DFT results

formula & space group & system & functional & mean atomic volume [Å3/atom] & lab value \\
\hline
GaZnNO & Pca21 & - & r2SCAN+rVV10 & 11.5 & - \\
ordered YInSe2.5S0.5 & Cm & - & vdW-DF3-opt2 & 28.0 & - \\
K4BrCl3 & Imm2 & - & DFT-PBEsol & 39.1 & - \\
AsFCl2 & Cm & at 3 GPa & SevenNet-0+D3(BJ) (machine-learned potential) & 20.3 & - \\
lithium silver oxide (LiAgO2) & Pmna & - & DFT-r2SCAN & 11.5 & - \\
tantalum zirconium titanium nitride (TaZr3Ti2N6) & P-3m1 & - & r2SCAN+SOC & 11.0 & - \\
AgBa2AsO6 & I4/m & - & DFT-PBEsol & 13.5 & - \\
ordered ScTe0.5S0.5 & R3m & (11-20)-plane biaxial strain: +2% & DFT-PBEsol & 20.8 & - \\
ordered Mg0.25Cd0.75S & R3m & (10-10)-plane biaxial strain: -3% & DFT-HSE06 & 24.1 & - \\
yttrium scandate & Imma & - & DFT-PBEsol & 12.3 & - \\
ZnSe & I4/m & - & Stillinger-Weber (force field) & 30.4 & ZnSe (F-43m): volume 22.76 Å³/atom (diffraction) \\
intermetallic BaAu4ZnIn & I-4m2 & - & DFT-PBEsol & 20.5 & - \\
α-krypton difluoride & - & at a pressure of 6 GPa & r2SCAN+D3(BJ) & 14.7 & - \\
Mg2HgBN3 & P63/mmc & - & DFT-r2SCAN & 14.2 & - \\
potassium rubidium phosphide (KRb2P) & Fm-3m & - & DFT-r2SCAN & 34.6 & - \\
delafossite YCuO2 & R-3m & +1% biaxial strain in the (11-20) plane & r2SCAN+SOC & 15.5 & - \\